DFT results

Measurements on Si0.5Ge0.5 (alloy, amorphous) find an optical gap of 1.45 eV (film, hydrogenated a-Si,Ge:H, about 50 at.% Ge, glow discharge, Tauc plot). GLLB-SC gives monoclinic ordered Si0.5Ge0.5 (No. 8) (-1.5% uniaxial strain along [100]) a computed band gap of 0.52 eV.
DFT (PBE) predicts that SrAg4SnO4 (C2) has a mean distance from the Sn site to its 4 nearest neighbours of 2.218 Å.
PBE+D3(BJ) predicts that monoclinic sodium metaborate dihydrate (No. 14) (at 0.5 GPa) has a longest distance from Na to its first shell of neighbours of 2.481 Å and a change in volume of -1.560 %.
Experiment gives InN (F-43m) a highest zone-centre phonon of 457 cm⁻¹ (film, Raman scattering). DFT (PBEsol) gives cubic indium(III) nitride (-3% biaxial strain in the (001) plane) (remark: without LO-TO splitting) a highest zone-center phonon of 494 cm-1.
DFT (PBE) predicts that rhombohedral ordered Al0.5Ga1.5O3 (No. 146) (+3% biaxial strain in the (0001) plane) has a static dielectric constant of 17.4.
vdW-DF-cx gives Pb4Sb2S5Te2 (R-3m) (-1.6% uniaxial strain along [1-100]) an energy relative to the unstrained cell of 1.402 meV/atom and a uniaxial stress, positive in tension of -1.006 GPa.
MACE-MPA-0+D3(BJ) (machine-learned potential) predicts that orthorhombic O8 P2 Te1 (No. 58) (started as P21/c) has a volume of 12.3 Å³/atom.
DFT (PBEsol) predicts that monoclinic ordered Ta0.2Nb0.8N (No. 8) (-3% uniaxial strain along [001]) has a density of states within about 0.2 eV of the Fermi level of 0.115 states/eV per atom, an energy relative to the unstrained cell of 20.66 meV/atom and a uniaxial stress, positive in tension of -20.66 GPa.
PET-OMat-S (machine-learned potential) gives orthorhombic Br4 Na2 Zn1 (No. 62) (+1.6% biaxial strain in the (001) plane) an energy relative to the unstrained cell of 1.026 meV/atom and a mean in-plane stress, positive in tension of 0.315 GPa.
vdW-DF predicts that hexagonal Au4 In6 Rb1 (No. 187) has a density of states within about 0.4 eV of the Fermi level of 0.340 states/eV per atom.
Experiment gives AuI (P42/ncm) a volume of 32.48 Å³/atom (diffraction). MACE-MPA-0+D3(BJ) (machine-learned potential) gives hexagonal gold monoiodide (No. 186) a volume of 33.0 Å³/atom.
MACE-MPA-0 (machine-learned potential) gives ZrTa2C3 (C2/m) a volume of 11.7 Å³/atom.
LAK gives tetragonal Al2 La1 O6 Y1 (No. 123) an electron effective mass of 0.53 m_e.
DFT (PBE) predicts that cubic Fe1 O6 Os1 Sr2 (No. 225) has a formation energy of -1.91 eV/atom.
HSE06@PBE predicts that rhombohedral Al1 In1 O3 (No. 160) has a computed smallest direct gap of 2.082 eV.
DFT (PBEsol) predicts that tetragonal ordered Hf0.5Zr0.5SiO4 (No. 119) (+1.2% uniaxial strain along [100]) has an energy relative to the unstrained cell of 1.825 meV/atom and a uniaxial stress, positive in tension of 4.421 GPa.
When CdSe (F-43m) is measured, the band gap is 1.7 eV (sphalerite, 300 K, direct). r2SCAN meta-GGA gives sphalerite-type cadmium(II) selenide a computed smallest direct gap of 1.023 eV.
DFT (PBEsol) predicts that tetragonal Hf1 Nb1 Si3 Ta1 (No. 107) has a resistivity times mean free path, ρλ (along c) of 10.11 10⁻¹⁶ Ω m².
DFT (PBEsol) predicts that orthorhombic O1 Ta1 Te1 (No. 31) (at 5 GPa) has a volume of 17.0 Å³/atom.
HSE06 hybrid DFT predicts that trigonal Al1 As2 Ga2 Sb1 (No. 156) (+3% biaxial strain in the (10-10) plane, other dimensions held) (remark: doubtful: it includes the strain energy of another functional's geometry) has an energy relative to the unstrained cell of 22.09 meV/atom.
SevenNet-l3i5 (machine-learned potential) gives rhombohedral ordered Al0.6Ga0.4P0.6Sb0.4 (No. 160) an elastic constant C44 of 29.55 GPa.
MACE-MPA-0 (machine-learned potential) predicts that cubic tin(IV) nitride (No. 220) has a volume of 15.5 Å³/atom.
PET-OMAD-S (machine-learned potential) gives Zn3GaN (Pm-3m) a bulk modulus of 98 GPa.
PET-OMat-S (machine-learned potential) predicts that rock-salt titanium monocarbide (-0.75% biaxial strain in the (001) plane) has a lowest optical phonon at the zone centre (negative if imaginary) of 463.0 cm⁻¹.